compound & space group & case & theory & remark & average volume per atom [Å^3/atom] & experimental value \\
\hline
scandium palladium oxide Sc$_{3}$PdO & I4/mcm, #140 & - & MACE-MPA-0 (machine-learned potential) & - & 17 & - \\
ScZr3C & Pm-3m & - & MACE-MPA-0 (machine-learned potential) & - & 20 & - \\
palladium indium antimonide PdInSb & P4/nmm, #129 & - & r2SCAN & - & 23 & - \\
orthorhombic nickel germanide & - & under uniaxial strain of -2% in the [001] direction & r2SCAN & - & 13 & unstrained NiGe (Pnma): volume 13.40 Å³/atom (diffraction) \\
Bi2ScAlO6 & R3 & - & MS1 & - & 13 & - \\
ordered Hf$_{0.5}$Ti$_{0.5}$IrAgGa & P$\bar{4}$m2, #115 & - & HSE06 & - & 16 & - \\
MoP (molybdenum phosphide) & I4$_{1}$md, #109 & - & PBEsol & - & 14 & MoP (P-6m2): volume 14.35 Å³/atom (diffraction) \\
CaSiO$_{3}$ (calcium metasilicate) & Imma, #74 & - & HSE06 & - & 9 & CaSiO3 (P-1): volume 13.36 Å³/atom (diffraction) \\
rubidium iridium sulfide RbIrS$_{2}$ & R$\bar{3}$m, #166 & - & PBEsol & - & 24 & - \\
lanthanum rhodium silicide LaRhSi & P4/nmm, #129 & - & PBEsol & - & 20 & - \\
CsNdO2 & R-3m & - & vdW-DF2 & doubtful: the run may have ended in a false, metastable or unconverged electronic or spin state & 21 & CsNdO2 (P63/mmc): volume 20.03 Å³/atom (diffraction) \\
La-Sc compound LaSc$_{3}$ & P$\bar{6}$m2, #187 & - & PBEsol & - & 26 & - \\
Ir-Rh compound Ir$_{7}$Rh$_{2}$ & P$\bar{3}$1m, #162 & - & r2SCAN+SOC & - & 14 & - \\
NbSi5C6 & P3m1 & - & LDA & - & 11 & - \\
MgCdTeS & Cm & - & LDA & - & 28 & - \\
Sr2Ru2NiIrAs4 & C222 & -3.6% biaxial strain in the (010) plane & HSE06 & - & 19 & - \\
BeZnSeTe & P3m1, #156 & under 0.5 GPa pressure & PET-OMat-S (machine-learned potential) & - & 23 & - \\
barium hafnium vanadium oxide BaHfV$_{2}$O$_{8}$ & P$\bar{3}$m1, #164 & ε$_{biax}$ = +2% in the (10$\bar{1}$0) plane & LDA & - & 16 & - \\
Mn (manganese) & R$\bar{3}$m, #166 & under 15 GPa pressure & CHGNet 0.3.0 (machine-learned potential) & - & 10 & Mn (I-43m) at ambient pressure: volume 12.21 Å³/atom (298 K, diffraction) \\
Zr-Ir-Zn-In compound ZrIrZnIn & F$\bar{4}$3m, #216 & under uniaxial strain of +2% in the [110] direction & HSE06 & - & 17 & - \\
ordered Cs$_{0.5}$Rb$_{0.5}$KSe & P4mm, #99 & - & OFR2 & - & 37 & - \\
MgZn3STe3 & Amm2 & - & PBEsol & - & 27 & - \\
sodium strontium tin bromide Na$_{2}$SrSnBr$_{6}$ & R3, #146 & - & TPSSh & - & 34 & - \\
AcAgOSe & P4/nmm, #129 & ε$_{biax}$ = +0.5% in the (110) plane & PBEsol & - & 21 & - \\